hybrid DFT (HSE06) gives H4TeY2 (space group R-3m) a calculated lowest direct bandgap of 2.162 eV, a Hill-averaged shear modulus GH of 57.96 GPa, a Young's modulus (Voigt–Reuss–Hill average) of 139.5 GPa, a second-order elastic constant C11 of 169.7 GPa, a second-order elastic constant C12 of 39.23 GPa and a second-order elastic constant C13 of 28.41 GPa. HSE06+D3(BJ) gives monoclinic silicon arsenide (3 GPa) a calculated lowest direct bandgap of 0.895 eV. When SiAs (C2/m) at ambient pressure is measured, the band gap is 1.45 eV (powder, diffuse reflectance). hybrid DFT (HSE06) gives Ba2O6ScTa (space group Amm2) (at the lattice parameters of ScPb2TaO6) a calculated lowest direct bandgap of 3.019 eV. When unstrained Ba2O6ScTa (Fm-3m) is measured, the band gap is 4.66 eV (powder, diffuse reflectance). HISS gives HgSe3Te2Zn4 (space group R3m) a calculated lowest direct bandgap of 0.750 eV and a hole conductivity effective mass (directional harmonic mean) of 0.270 mₑ.